formula; symmetry; case; method; remark; mean atomic volume [Å³ per atom]; measured
MnCuPd2; Pmmm; -; PET-OMat-S (machine-learned potential); not the ground state; 14; -
HfSe₂; No. 137; -; DFT (PBE); -; 24; -
ordered CuS₀.₅Se₀.₅; No. 156; -; DFT-LDA; -; 17; -
HfCr₂P₁₂; No. 15; -; DFT (PBE); -; 16; -
Hf₃Ti₄N₇; No. 166; +1.6% biaxial strain in the (0001) plane; r2SCAN meta-GGA; -; 11; -
HfMn₆Sn₆; No. 191; no spin; DFT (PBE); -; 17; -
stannite Cu₂CdGeSe₄; No. 121; -1.5% biaxial strain in the (110) plane; PET-OMAD-S (machine-learned potential); -; 22; -
ordered Si₀.₁₂₅Ge₀.₈₇₅; No. 8; +1% biaxial strain in the (010) plane; Tersoff (force field); -; 23; -
HfPtSi₂; No. 47; -; PET-MAD-S 1.6 (machine-learned potential); doubtful; 15; -
SnGeSiS₆; No. 9; -3% biaxial strain in the (001) plane; DFT (PBE); -; 25; -
VMo2N3; P-6m2; -; DFT (PBE); -; 10; -
ordered Ge₀.₂₅Si₀.₇₅O₂; No. 47; +1.6% biaxial strain in the (001) plane; PET-OMAD-S+D3(BJ) (machine-learned potential); -; 8; -
InSn₅; No. 22; -2% biaxial strain in the (001) plane; DFT (PBE); -; 28; -
LiAg3Cl4; P-43m; -1% biaxial strain in the (001) plane; GFN1-xTB (tight binding); -; 25; -
CdSiO3; R-3c; -; MACE-MPA-0 (machine-learned potential); -; 10; CdSiO3 (P21/c): volume = 12.62 Å³/atom (293 K, diffraction)
lanarkite-type Pb₂MoO₅; -; -; PET-OMat-S (machine-learned potential); -; 18; volume = 16.98 Å³/atom (diffraction)
B1 InN; -; -; DFT (PBEsol); -; 13; InN (P63mc): volume = 15.39 Å³/atom (diffraction)
2H delafossite CuAlO₂; -; -1.5% uniaxial strain along [0001]; CHGNet 0.3.0 (machine-learned potential); -; 10; unstrained CuAlO2 (P63/mmc): volume = 9.99 Å³/atom (diffraction)
cubic TiO₂; No. 225; -; PET-OMAD-S (machine-learned potential); -; 9; TiO2 (P42/mnm): volume = 10.41 Å³/atom (diffraction)
Zn₃CdS₃Se; No. 38; -; r2SCAN meta-GGA; -; 22; -
FeCoNi; No. 107; -; EAM (force field); -; 11; -
Ni4SiPd3; Pm; spins ferromagnetic; DFT (PBEsol); -; 12; -
MgY₂GeO₆; No. 123; -; MACE-MPA-0 (machine-learned potential); -; 11; -
C11b WSi₂; -; -; revPBE; -; 14; volume = 13.48 Å³/atom (diffraction)